Simulation summary

Formula & Space group & Method & Result & measured \\
\hline
PbZn$_3$S$_4$ & P3m1, No. 156 & PBEsol & volumetric mass density 4.989 g/cm³; mean distance to the closest neighbouring atom 2.377 Å; cell parameter a 3.845 Å; c lattice constant 13.82 Å; avg. NN distance at the Pb site (4 neighbors) 2.804 Å & - \\
MnFeCo$_6$ & P4/mmm, No. 123 & PBE & volumetric mass density 8.676 g/cm³; mean distance to the closest neighbouring atom 2.495 Å; cell parameter a 3.541 Å; c lattice constant 7.088 Å; avg. NN distance at the Co site (12 neighbors) 2.505 Å & - \\
HfMoCN & R3m & PBE & volumetric mass density 11.12 g/cm³; mean distance to the closest neighbouring atom 2.203 Å; cell parameter a 3.166 Å; c lattice constant 15.51 Å; avg. NN distance at the Mo site (6 neighbors) 2.229 Å & - \\
BiSe & P63mc & PBE+D3(BJ) & volumetric mass density 7.992 g/cm³; mean distance to the closest neighbouring atom 2.881 Å; cell parameter a 3.768 Å; c lattice constant 9.734 Å; d$_{min}$(Bi–any atom) 2.881 Å & BiSe (hexagonal, P-3m1): density = 8.4 g/cm³ \\
cubic Sc$_2$O$_3$ & - & PBE & volumetric mass density 3.761 g/cm³; mean distance to the closest neighbouring atom 2.104 Å; cell parameter a 9.914 Å; avg. NN distance at the Sc site (6 neighbors) 2.136 Å & density = 3.86 g/cm³ (calculated theoretical (pore-free) density), a = 9.835 Å (296 K, diffraction) \\
PbCdSTe & Pmmn, No. 59 & PBE & volumetric mass density 7.152 g/cm³; mean distance to the closest neighbouring atom 2.898 Å; cell parameter a 4.286 Å; cell parameter along the b axis 6.025 Å; c lattice constant 8.617 Å; avg. NN distance at the Cd site (6 neighbors) 2.984 Å & - \\
Hg4Se3Te & P3m1 & r2SCAN & volumetric mass density 7.772 g/cm³; mean distance to the closest neighbouring atom 2.703 Å; cell parameter a 4.447 Å; c lattice constant 14.56 Å; avg. NN distance at the Hg site (4 neighbors) 2.727 Å & - \\
AlBN2 & P3m1 & PBEsol & volumetric mass density 3.326 g/cm³; mean distance to the closest neighbouring atom 1.641 Å; cell parameter a 2.851 Å; c lattice constant 4.669 Å; avg. NN distance at the Al site (4 neighbors) 1.824 Å & - \\
Ca$_2$AuGe & Amm2, No. 38 & PBEsol & volumetric mass density 5.996 g/cm³; mean distance to the closest neighbouring atom 2.910 Å; cell parameter a 4.514 Å; cell parameter along the b axis 3.874 Å; c lattice constant 11.08 Å; avg. NN distance at the Au site (9 neighbors) 3.016 Å & - \\
Zr$_3$WN$_4$ & P$\bar{6}$m2, No. 187 & r2SCAN & volumetric mass density 9.250 g/cm³; mean distance to the closest neighbouring atom 2.217 Å; cell parameter a 3.077 Å; c lattice constant 11.24 Å; avg. NN distance at the W site (6 neighbors) 2.174 Å & - \\
ScY$_2$N$_3$ & P$\bar{3}$m1, No. 164 & PBEsol & volumetric mass density 5.529 g/cm³; mean distance to the closest neighbouring atom 2.352 Å; cell parameter a 3.348 Å; c lattice constant 8.193 Å; avg. NN distance at the Sc site (6 neighbors) 2.310 Å & - \\
TiTaNbNi$_9$ & P4mm, No. 99 & PBE & volumetric mass density 9.594 g/cm³; mean distance to the closest neighbouring atom 2.573 Å; cell parameter a 3.660 Å; c lattice constant 10.98 Å; avg. NN distance at the Ni site (12 neighbors) 2.588 Å & - \\